crystal  symmetry  case  method  remark  calculated band gap Eg [eV]  lab value
Al3B2As5  I-4m2  -  HISS  -  1.60  -
TaPd5Al4  P4/mmm  -  HSE  -  0.00  -
MgZn2S2Se  Imm2  -  r2SCAN+D3(BJ)  -  2.75  -
KRb2Tl3I6  C2/m  -  HSE  -  3.87  -
Ta2Al  I41/amd  (001) surface, 12.9 Å film  v2-sregTM  -  0.00  bulk Ta2Al (P42/mnm): band gap 0 eV (metallic, no gap)
RbNaO  P4/nmm  -  SCAN  -  2.80  -
Nb2MoWO10  P-4m2, No. 115  -  PBEsol+DMFT  -  0.00  -
Y2O2Se  I4/mmm  -  HSE03+SOC  -  2.75  -
KInSbH  R3m, No. 160  -  DFT-LDA  -  0.58  -
CoCu2  P-6m2  -  HSEsol  -  0.00  -
WAl  P4/nmm, No. 129  -  rev-vdW-DF2  -  0.00  -
CdI2-type silicon disulfide  -  -  HSE06+D3  -  2.26  -
PbTe2  Pa-3, No. 205  (001) facet, 3.8 Å film  HLE16  doubtful: so small a gap may close between the k-points  0.08  -
Hf2Co3Ge  -  (10-10)-oriented slab, about 9 Å thick (on the ordered crystal's own axes), with Ni for the outermost Co  HSE  -  0.00  -
Mo2GaC MAX phase  P63/mmc  -  HISS  -  0.00  band gap 0 eV (a metal, no gap)
ZrMoN  P4/nmm, No. 129  (101) facet, 11.8 Å film  MVS  -  0.00  -